Simulation summary

Task: estimate the PBE+D3(BJ) result for an isolated sheet of CdI2-type vanadium ditelluride (number of layers: 1).
Answer: work function 4.49 eV
In experiments on VTe2 (P-3m1), the work function is 4.7 eV (film, 1 layer, (001) face, 300 K, synchrotron photoemission).